Computed values

HgBrI (P-4m2); GW (G₀W₀@PBE); calculated bandgap 1.66 eV [experimental value: HgBrI (alloy, Cmc21): band gap = 2.7 eV (approximate absorption edge from UV-vis diffuse reflectance)]
Ge₃N₄ (I4̄3d); PBE+D2; calculated bandgap 1.79 eV
K₃Cu₃As₂ (R3̄m), -1.5% biaxial strain in the (0001) plane; HSEsol; calculated bandgap 2.05 eV
Ga₂PSb (R3m), at 8 GPa; GGA-PBEsol; calculated bandgap 0.00 eV
RbTl₂Bi (Fm3̄m), +1.6% biaxial strain in the (001) plane, other dimensions held; DFT-LDA; calculated bandgap 0.00 eV
Hf2ZrNbO8 (Pmm2), +1.2% biaxial strain in the (010) plane; GGA-PBE; calculated bandgap 0.00 eV
ScAlN₂ (P4/mmm), +0.8% biaxial strain in the (100) plane; GW (G₀W₀@PBEsol); calculated bandgap 1.74 eV
InAs (Pa3̄); GGA-PBE; calculated bandgap 0.00 eV [experimental value: InAs (F-43m): band gap = 0.35 eV (bulk)]